Computed values

formula  symmetry  system  method  calculated band gap [eV]  experiment
Yb<sub>2</sub>AgAuIn<sub>4</sub>  Amm2  [010] axis strained uniaxially by -3%  DFT (r2SCAN)  0.0  -
Cs3AsO4  Imm2  -  hybrid DFT (HSE06)  4.9  -
CoPt12Ni3  P4/mmm  -  DFT-PBEsol  0.0  -
K3Tl3H4F2  C2  -  HSE12s  0.2  -
HgBe7S5Se3  P3m1  -  hybrid DFT (HSE06)  2.1  -
BiAs<sub>7</sub>S<sub>12</sub>  Pm  biaxial ε<sub>∥</sub> = -0.8%, (010) plane  r2SCAN+rVV10  1.1  -
AsAl<sub>4</sub>B<sub>3</sub>N<sub>8</sub>  P3m1  -  DFT (r2SCAN)  0.8  -
LiAgAl<sub>2</sub>Sn<sub>2</sub>Se<sub>8</sub>  Imm2  [001] axis strained uniaxially by +1%  evGW0@PBEsol  0.7  -
C4H8N2S2  C2/c  -  M06-SX  5.2  -
Li2CdSiTe4  I-42m  -  hybrid DFT (HSE06)  2.1  -
CuNbO3  C2/m  -  DFT-PBEsol  1.1  band gap 2.0 eV
MnZnB  Cmmm  -  optB86b-vdW  0.0  -
C6H10N4O  P-1  -  DD-RSH-CAM  7.5  -
Mg<sub>2</sub>Ta<sub>2</sub>O<sub>7</sub>  C2/m  [100] axis strained uniaxially by -1.5%  DD-r2SCANH  6.8  -
CuGaSi<sub>2</sub>O<sub>6</sub>  R3  (0001)-plane biaxial strain: +2%, cell clamped out of plane  rSCAN  0.4  -
URhAl  P-62m  [0001] axis strained uniaxially by +2.25%  DFT (r2SCAN)  0.0  unstrained URhAl (P-62m): band gap 0 eV (a metal, no gap)
Cu<sub>4</sub>AlGa<sub>2</sub>BS<sub>8</sub>  C2  biaxial ε<sub>∥</sub> = -1.5%, (001) plane  hybrid DFT (HSE06)  2.9  -
Y<sub>2</sub>Cu<sub>2</sub>Se  P-6m2  lattice parameters set to Y<sub>2</sub>Cu<sub>2</sub>Te values  DFT (r2SCAN)  0.0  -
Pb<sub>5</sub>MgSe<sub>3</sub>Te<sub>3</sub>  P3m1  lattice parameters set to Pb<sub>5</sub>CdSe<sub>3</sub>Te<sub>3</sub> values  DFT (LDA)  0.4  -
2H-barium nickel trioxide  -  -  PBEsol+DMFT  2.0  -
LiMgLa<sub>2</sub>Ru<sub>2</sub>Si<sub>4</sub>  C222  -  hybrid DFT (HSE06)  0.0  -
La<sub>4</sub>IrRh<sub>3</sub>Au<sub>2</sub>  Cm  under uniaxial strain of +2.25% in the [100] direction, other dimensions fixed  HISS+SOC  0.0  -
Cs<sub>5</sub>AuO<sub>2</sub>Se  P4/mmm  -  GW (G0W0@HSE06)  2.5  -
C8H7NO2  P21  -  evGW0@r2SCAN  4.8  -